First-principles data

cubic double perovskite ReMgBa2O6, neutral barium-site vacancy, 30-atom cell, from the pure elements by MACE-MPA-0 (machine-learned potential) → energy of formation 4.06 eV
SnZrHf6O16 (#38) by MACE-MPA-0 (machine-learned potential) → formation enthalpy -3.40 eV/atom
ordered Zr0.5Ti0.5SeTe (#6), 2D form, 1 layer by optB88-vdW (remark: doubtful) → near-Fermi-level density of states (DOS, window half-width ≈ 0.2 eV) 0.304 states/eV per atom
ordered In0.5Ga0.5Se0.5Te0.5 (#8) by PET-MAD-S 1.6+D3(BJ) (machine-learned potential) → mean atomic volume 29.9 Å³/atom
SiCO4 (#20), substitutional germanium on the silicon site, 1 in 4 by PBE+D3(BJ) (remark: doubtful: it includes the strain energy of another functional's geometry) → substitution energy 3.49 eV
Ni2Co, (0001)-oriented film, about 12 Å thick ({111} on the underlying cubic axes), with Pt for the outermost Ni by LDA → E_vac − EF 5.55 eV
PdNiAl3 (P3m1), neutral Al interstitial, 30-atom cell, from the pure elements by revPBE (remark: doubtful: it includes the strain energy of another functional's geometry) → energy of formation 0.75 eV
PtRb2C2 (#164) by PBE → Γ-point frequency of the computational cell's topmost phonon branch 1794 cm⁻¹
Os2LuSi2 (#139), (100) slab, 4.1 Å film by PBEsol → E_vac − EF 4.66 eV
δ-MoN (#186) by LDA → near-Fermi-level density of states (DOS, window half-width ≈ 0.4 eV) 0.400 states/eV per atom
ordered In0.6Ga0.4P0.2As0.8 (#8), neutral indium-site vacancy (next to 3 As and 1 P), 30-atom cell by PBE → average outward displacement of the defect's nearest neighbors -0.349 Å, displacement d_max of the most displaced host atom 0.413 Å
Ga2AlN3 (#44), (100) slab, 4.7 Å film by PBE+D3(BJ) → theoretical direct band gap 1.489 eV [experiment: Ga2AlN3 (alloy, P63mc): band gap = 4.09 eV (film, photoluminescence peak)]
SnCu3 (#194), (0001) slab, 6.5 Å film by PBEsol → E_vac − EF 4.61 eV
ordered GaTe0.5Se0.5 (#160), substitutional phosphorus on the selenium site, under -1.2% of biaxial strain in the (0001) plane (on the ordered crystal's own axes), 1 in 7 by PET-OMat-S+D3(BJ) (machine-learned potential) → substitution energy 1.04 eV
SiSn (F-43m) by PBEsol → a 5.996 Å
Hf4N3 (#139), neutral nitrogen-site vacancy (site 2 of 2), 35-atom cell, Hf-rich by r²SCAN+D3(BJ)-ATM+SOC (remark: doubtful: it includes the strain energy of another functional's geometry) → energy of formation 0.10 eV
Lu2AlGaB8 (Amm2), neutral Lu vacancy, 24-atom cell by r²SCAN+SOC → near-Fermi-level density of states (DOS, window half-width ≈ 0.4 eV) 0.140 states/eV per atom
ordered In0.5Ga0.5N (#115), substitutional aluminum on the gallium site, 1 in 8 by PBE → theoretical widest band gap in the vicinity of the Fermi level 0.481 eV, theoretical E_LUMO − E_HOMO 0.481 eV [experiment: In0.5Ga0.5N (alloy, wurtzite, P63mc): band gap = 1.75 eV (film, 295 K, optical absorption)]
ordered Cd0.5Hg0.5S0.5Te0.5 (#160), (11-20) slab, 6.6 Å film by PBEsol → ionization potential 5.38 eV
WMoGeSi3 (P4mm), Zn substituting for Si (next to 4 Ge, 4 Mo, 1 Si and 1 W), under +2% of biaxial strain in the (001) plane, 16.7% Zn by rev-vdW-DF2 → near-Fermi-level density of states (DOS, window half-width ≈ 0.4 eV) 0.374 states/eV per atom
L21 AlRu2Nb, (110) slab, 8.6 Å film by PBEsol (remark: doubtful: it includes the strain energy of another functional's geometry) → surface formation energy 2.78 J m-2
A15 GaNb3 (#223), neutral niobium-site vacancy, 32-atom cell, Nb-rich by r²SCAN+SOC (remark: doubtful: it includes the strain energy of another functional's geometry) → energy of formation 1.94 eV
TiTaSi2 (P-6m2) by vdW-DF-cx → near-Fermi-level density of states (DOS, window half-width ≈ 0.2 eV) 0.414 states/eV per atom, Fermi velocity averaged over the Fermi surface 6.641 10⁵ m/s
PbF2 (#225), (111) slab, 6.9 Å film by PBE → theoretical band-gap energy 4.50 eV [experiment: bulk PbF2 (Fm-3m): band gap = 5.84 eV (298 K, reflectance)]